Calculated properties

crystal	space group	system	theory	remark	result	measured
Cu3Al3SeS5	P31m	-	DFT (PBEsol)	-	volume 18.7 Å³ per atom	-
Y2GeBr2	R-3m	-	MS2	doubtful: the gap is so narrow that the bands may be inverted	hole mass (harmonic mean over directions) 0.542 m_e	-
PdNi2Ge4	R-3m	+4.5% biaxial strain in the (0001) plane	PET-OMat-S (machine-learned potential)	without LO-TO splitting	highest zone-center phonon frequency 247 cm⁻¹	-
RbLaSnBr₆	No. 149	-	HSE06+BSE	doubtful	binding energy of the lowest direct exciton 1.194 eV; energy of the lowest bright exciton 3.130 eV; refractive index at 589 nm with excitons 2.049	-
Ba₂HgP₂	No. 139	-	r2SCAN meta-GGA	-	lowest optical phonon at the zone centre (negative if imaginary) 40.27 cm⁻¹	-
Mn₄S₃Se	No. 8	-	DFT (PBEsol)	not the ground state	lowest optical phonon at the zone centre (negative if imaginary) 52.59 cm⁻¹	-
Si3GeC6	Cm	-	HSE06 hybrid DFT	-	volume 10.0 Å³ per atom	-
TaAl₂	No. 180	at 10 GPa	HSE06 hybrid DFT	-	lowest optical phonon at the zone centre (negative if imaginary) -74.45 cm⁻¹	-
Cu3Au-type MnPd₃	-	-	HSE06 hybrid DFT	-	volume 15.1 Å³ per atom	MnPd3 (I4/mmm): volume 14.83 Å³/atom (diffraction)
SnSi3Ge4	P3m1	at 1.5 GPa	GFN1-xTB (tight binding)	-	volume 23.8 Å³ per atom	-
Ag2PbO2	C2/c	-2.4% biaxial strain in the (010) plane	DFT (PBEsol)	-	energy relative to the unstrained cell 5.613 meV/atom; mean in-plane stress, positive in tension -2.224 GPa	-
tellurium(IV) oxide	No. 15	-	r2SCAN+D3(BJ)	-	calculated band gap 3.03 eV	TeO2 (α, P41212): optical gap 3.75 eV
ScHfRu₂	No. 71	-	DFT (PBEsol)	-	density of states within about 0.4 eV of the Fermi level 0.546 states/eV per atom; highest zone-centre vibration of the computed cell 271.9 cm⁻¹	-
BiInF₄	No. 15	-	DFT (PBEsol)	-	volume 19.8 Å³ per atom	-
Co₃Ag₂Ni	No. 12	-	DFT (PBEsol)	-	lowest optical phonon at the zone centre (negative if imaginary) 96.52 cm⁻¹	-
W₃Rh	No. 223	-	HSE06 hybrid DFT	-	lowest optical phonon at the zone centre (negative if imaginary) 62.20 cm⁻¹	-